- BAlAs2 (Pmm2): HSE06 unit-cell parameter a 3.661 Å, lattice constant b 11.36 Å, unit-cell edge length c 5.162 Å, volumetric mass density 4.355 g/cm3, ⟨dNN⟩ 2.191 Å, shortest As–neighbor distance in the first coordination shell 2.098 Å
- K2NiF4-type barium orthostannate, -0.5% [001] uniaxial strain: HSE06 unit-cell parameter a 4.161 Å, unit-cell edge length c 13.20 Å, volumetric mass density 6.649 g/cm3, ⟨dNN⟩ 2.223 Å, shortest O–neighbor distance in the first coordination shell 2.055 Å, distance from oxygen to the furthest atom in its first coordination sphere 2.081 Å; vs measured: Ba2SnO4 (I4/mmm): density = 6.4 g/cm³ (nanostructure, experimental, nanocrystalline powder, hydrostatic in toluene); unstrained Ba2SnO4 (I4/mmm): a = 4.13, c = 13.27 Å
- Cu2 In1 (#63), under biaxial strain of +0.5% in the (001) plane: r²SCAN unit-cell parameter a 8.849 Å, lattice constant b 4.765 Å, unit-cell edge length c 4.283 Å, volumetric mass density 8.898 g/cm3, ⟨dNN⟩ 2.579 Å, shortest In–neighbor distance in the first coordination shell 2.704 Å
- ordered In₀.₇₅Ga₀.₂₅As₀.₇₅Sb₀.₂₅ (#6), +1.5% [001] uniaxial strain: r²SCAN unit-cell parameter a 7.504 Å, lattice constant b 4.295 Å, unit-cell edge length c 7.628 Å, volumetric mass density 5.472 g/cm3, ⟨dNN⟩ 2.592 Å, shortest Sb–neighbor distance in the first coordination shell 2.658 Å
- Si7C (Amm2): r²SCAN unit-cell parameter a 3.647 Å, lattice constant b 7.360 Å, unit-cell edge length c 10.40 Å, volumetric mass density 2.481 g/cm3, ⟨dNN⟩ 2.144 Å, shortest C–neighbor distance in the first coordination shell 1.995 Å
- InB3P2Sb2 (C2): r²SCAN unit-cell parameter a 11.36 Å, lattice constant b 5.247 Å, unit-cell edge length c 5.285 Å, volumetric mass density 5.293 g/cm3, ⟨dNN⟩ 2.137 Å, conventional unit cell angle β 115.6 °
- Ni1 O6 Sr1 Te1 (#149), under biaxial strain of +3.6% in the (0001) plane: r²SCAN unit-cell parameter a 5.193 Å, unit-cell edge length c 5.280 Å, volumetric mass density 4.982 g/cm3, ⟨dNN⟩ 1.984 Å, shortest Sr–neighbor distance in the first coordination shell 2.544 Å, distance from strontium to the furthest atom in its first coordination sphere 2.544 Å
- ordered Sc₀.₇₅In₀.₂₅N (#139), -1% [001] uniaxial strain: r²SCAN unit-cell parameter a 4.559 Å, unit-cell edge length c 9.032 Å, volumetric mass density 5.408 g/cm3, ⟨dNN⟩ 2.234 Å, shortest Sc–neighbor distance in the first coordination shell 2.186 Å, distance from scandium to the furthest atom in its first coordination sphere 2.281 Å
- Ru2Ni (P-3m1): r²SCAN unit-cell parameter a 2.642 Å, unit-cell edge length c 6.319 Å, volumetric mass density 11.34 g/cm3, ⟨dNN⟩ 2.600 Å, shortest Ru–neighbor distance in the first coordination shell 2.598 Å, distance from ruthenium to the furthest atom in its first coordination sphere 2.642 Å
- Ge2 Hf1 O8 Sn1 (#10): r²SCAN unit-cell parameter a 4.616 Å, lattice constant b 3.046 Å, unit-cell edge length c 9.229 Å, volumetric mass density 7.303 g/cm3, ⟨dNN⟩ 1.926 Å, conventional unit cell angle β 91.11 °
- C3 Ge1 Si4 (#215), pressurized to 1.5 GPa: r²SCAN unit-cell parameter a 4.646 Å, volumetric mass density 3.660 g/cm3, ⟨dNN⟩ 1.988 Å, shortest Ge–neighbor distance in the first coordination shell 2.190 Å, distance from germanium to the furthest atom in its first coordination sphere 2.190 Å, (V − V0)/V0 -0.892 %
- Br5 Cs2 I1 Ti1 (#107), under biaxial strain of +1% in the (110) plane: r²SCAN unit-cell parameter a 7.814 Å, unit-cell edge length c 11.00 Å, volumetric mass density 4.153 g/cm3, ⟨dNN⟩ 2.854 Å, shortest Cs–neighbor distance in the first coordination shell 3.888 Å, distance from cesium to the furthest atom in its first coordination sphere 3.930 Å
- magnesium cyanamide (#62), pressurized to 6 GPa: r²SCAN unit-cell parameter a 10.60 Å, lattice constant b 3.181 Å, unit-cell edge length c 4.703 Å, volumetric mass density 2.694 g/cm3, ⟨dNN⟩ 1.451 Å, shortest N–neighbor distance in the first coordination shell 1.218 Å
- aluminum niobate (#13), under biaxial strain of +1% in the (100) plane: r²SCAN unit-cell parameter a 4.499 Å, lattice constant b 5.504 Å, unit-cell edge length c 4.915 Å, volumetric mass density 5.019 g/cm3, ⟨dNN⟩ 1.896 Å, shortest O–neighbor distance in the first coordination shell 1.887 Å
- H1 Na1 Se1 Zn1 (#166): r²SCAN unit-cell parameter a 3.957 Å, unit-cell edge length c 32.31 Å, volumetric mass density 3.829 g/cm3, ⟨dNN⟩ 2.105 Å, shortest Se–neighbor distance in the first coordination shell 2.482 Å, distance from selenium to the furthest atom in its first coordination sphere 2.482 Å
- Ba3 Lu4 O9 (#155), under biaxial strain of -2% in the (0001) plane: r²SCAN unit-cell parameter a 5.879 Å, unit-cell edge length c 25.16 Å, volumetric mass density 8.308 g/cm3, ⟨dNN⟩ 2.252 Å, shortest Ba–neighbor distance in the first coordination shell 2.663 Å, distance from barium to the furthest atom in its first coordination sphere 2.749 Å
- orthorhombic PtSi (Pnma), +1% uniaxial strain along [001]: r²SCAN unit-cell parameter a 5.603 Å, lattice constant b 3.597 Å, unit-cell edge length c 6.003 Å, volumetric mass density 12.25 g/cm3, ⟨dNN⟩ 2.417 Å, shortest Si–neighbor distance in the first coordination shell 2.417 Å; vs measured: PtSi (oP8, Pnma): a = 5.93 Å (on the paper's own axes); unstrained PtSi (MnP type, Pnma): density = 12.394 g/cm³ (X-ray density)
- Cr1 Ru2 Sn1 (#166): PBEsol unit-cell parameter a 4.352 Å, unit-cell edge length c 10.64 Å, volumetric mass density 10.64 g/cm3, ⟨dNN⟩ 2.660 Å
- As2 Rb2 Sn1 (#72): HSE06 unit-cell parameter a 7.539 Å, lattice constant b 14.10 Å, unit-cell edge length c 6.982 Å, volumetric mass density 3.933 g/cm3, ⟨dNN⟩ 3.010 Å, mean nearest-neighbour (NN) distance of tin for a coordination number of 4 2.637 Å; vs measured: a = 7.454, b = 13.974, c = 6.942 Å (diffraction, on the paper's own axes)
- ordered BeS₀.₅Te₀.₅ (#122): r²SCAN unit-cell parameter a 5.266 Å, unit-cell edge length c 10.49 Å, volumetric mass density 4.056 g/cm3, ⟨dNN⟩ 2.216 Å, shortest S–neighbor distance in the first coordination shell 2.145 Å, distance from sulfur to the furthest atom in its first coordination sphere 2.145 Å
- As1 Ca4 O1 Sb1 (#107): HSE06 unit-cell parameter a 4.597 Å, unit-cell edge length c 16.16 Å, volumetric mass density 3.627 g/cm3, ⟨dNN⟩ 2.623 Å, shortest Sb–neighbor distance in the first coordination shell 3.191 Å, distance from antimony to the furthest atom in its first coordination sphere 3.326 Å
- ScNi6P4 (P-6m2): r²SCAN unit-cell parameter a 6.551 Å, unit-cell edge length c 3.494 Å, volumetric mass density 6.663 g/cm3, ⟨dNN⟩ 2.281 Å
- W2SeS2Te (Cm), +1% uniaxial strain along [001]: r2SCAN+rVV10 unit-cell parameter a 27.15 Å, lattice constant b 3.280 Å, unit-cell edge length c 5.721 Å, volumetric mass density 8.476 g/cm3, ⟨dNN⟩ 2.482 Å, shortest W–neighbor distance in the first coordination shell 2.394 Å
- ilmenite-type MnNiO₃ (#148), under biaxial strain of -3% in the (0001) plane: HSE06 unit-cell parameter a 4.737 Å, unit-cell edge length c 13.96 Å, volumetric mass density 5.934 g/cm3, ⟨dNN⟩ 1.867 Å, shortest Mn–neighbor distance in the first coordination shell 1.842 Å, distance from manganese to the furthest atom in its first coordination sphere 1.891 Å; vs measured: unstrained MnNiO3 (ilmenite, R-3): a = 4.905 Å (298 K)